Calculated properties

crystal & symmetry & case & method & remark & result & experiment \\
\hline
KCaCO3F & P-6m2 & -3.6% biaxial strain parallel to (0001) & PBE+D3 & - & theoretical electronic band gap 4.5 eV & - \\
AuBiSe2 & P3m1 & - & PBE+D3(BJ) & - & cell volume per atom 29 Å^3/atom & - \\
Zn2Te3O8 & C2/c & +2% biaxial strain parallel to (001) & LAK & doubtful & electron effective mass 1.12 m0 & - \\
Sc2Te3 & - & two-dimensional structure & PBEsol & - & mean 2D Young's modulus 65.25 N/m & - \\
B2 RuAl & Pm-3m & - & rev-vdW-DF2 & - & cell volume per atom 14 Å^3/atom & volume 13.39 Å³/atom (diffraction) \\
Mn2CoNi & Pmmm & -1.5% biaxial strain parallel to (001) & PBEsol & doubtful & strain energy Es 7.056 meV/atom & - \\
LiNbO3 & P21/c & +3% uniaxial strain along [010] & PBEsol & - & a 6.091 Å; unit-cell edge length b 8.437 Å; lattice constant c 9.358 Å; ρ_calc 4.084 g/cm3; average nearest-neighbor distance 1.907 Å; minimum first-shell distance around Li 1.906 Å & unstrained LiNbO3 (R3c): density 4.647 g/cm³ (single crystal, congruent composition) \\
CsAu3Se2 & P-3m1 & -0.75% biaxial strain parallel to (10-10) & MACE-MPA-0+D3(BJ) (machine-learned potential) & without LO-TO splitting & highest-frequency Γ mode without LO–TO splitting 234 cm^-1 & - \\